| formula | symmetry | case | theory | average volume per atom [Å3/atom] | experiment |
|---|---|---|---|---|---|
| Co4HfZrSi4 | C2/m | +2% uniaxial strain along [100] | MACE-MPA-0 (machine-learned potential) | 13.6 | - |
| MgZnO2 | P3m1 | P3m1 order with 17% unlike pairs | PBEsol | 11.8 | - |
| NaLiNb₂O₆ | R3, No. 146 | - | PBEsol | 11.3 | - |
| Ca₃PbF₈ | Cmmm, No. 65 | (001)-plane biaxial strain: +1.5% | PBEsol | 14.5 | - |
| ordered ZnS₀.₄Se₀.₆ | I4̄m2, No. 119 | (100)-plane biaxial strain: +0.5% | PET-OMAD-S (machine-learned potential) | 21.2 | - |
| indium monosulfide | Fm3̄m, No. 225 | - | r2SCAN | 22.3 | InS (Pnnm): volume = 23.29 Å³/atom (diffraction) |
| Cd₅HgS₅Se | P3m1, No. 156 | pressurized to 0.5 GPa | Stillinger-Weber (force field) | 25.1 | - |
| K2TaSbO6 | P4/mmm | +1% uniaxial strain along [110] | PBEsol | 12.7 | - |
| ZrSnSi₂O₈ | Immm, No. 71 | (001)-plane biaxial strain: -4.5% | CHGNet 0.3.0 (machine-learned potential) | 9.6 | - |
| AuGaS₂ | P3m1, No. 156 | - | PBE | 22.3 | - |
| ordered W₀.₅Mo₀.₅O₂ | I4̄m2, No. 119 | pressurized to 5 GPa | PBEsol | 10.4 | - |
| CsCu₄S₃ | P4/mmm, No. 123 | - | PBE | 19.2 | - |
| bayerite (H₃AlO₃) | - | - | MACE-MPA-0+D3(BJ) (machine-learned potential) | 7.3 | - |
| Y₂Sc₃AlN₆ | P3m1, No. 156 | (0001)-plane biaxial strain: +0.5% | LDA | 11.6 | - |
| AgCuIn | P3m1, No. 156 | - | PBE | 17.7 | - |
| Ag5NCl2 | R-3m | - | PET-OMat-S (machine-learned potential) | 20.1 | - |
| Sn₃S₅Se | P3m1, No. 156 | uniaxial strain ε = -3% along [0001] | SevenNet-l3i5+D3(BJ) (machine-learned potential) | 22.7 | - |
| Ga5AlP6 | P3m1 | - | PET-OMAD-S (machine-learned potential) | 20.2 | - |
| SnGe₃SSe₃ | Pmm2, No. 25 | - | PET-OMat-S (machine-learned potential) | 24.2 | - |
| ZrTaCN | P4/mmm, No. 123 | uniaxial strain ε = +1.6% along [001] | r2SCAN | 11.8 | - |
| ScInAl₂N₄ | P3m1, No. 156 | pressurized to 3 GPa | PBEsol | 12.4 | - |
| C | Fd-3m | - | MACE-MPA-0 (machine-learned potential) | 5.7 | volume = 5.67 Å³/atom (293 K, diffraction) |
| 2H-tungsten disulfide | P6₃/mmc, No. 194 | - | rev-vdW-DF2 | 17.9 | volume = 17.68 Å³/atom (diffraction) |
| Cs₄NaLiSb₂Cl₁₂ | I4/mmm, No. 139 | uniaxial strain ε = -2% along [001] | PBEsol | 29.6 | - |